Computed values

* GeMn₃ [No. 221]: PBEsol+SOC mean density of states in a window of roughly ±0.2 eV centred on EF 1.122 states/eV per atom, largest local spin magnetic moment μ_spin 1.671 μB, largest orbital moment magnitude on any atom 0.019 μB [lab value: GeMn3 (P63/mmc): ordered moment = 2.5 μB (for Mn, roughly, at 100 K, by neutron diffraction, on a powder)]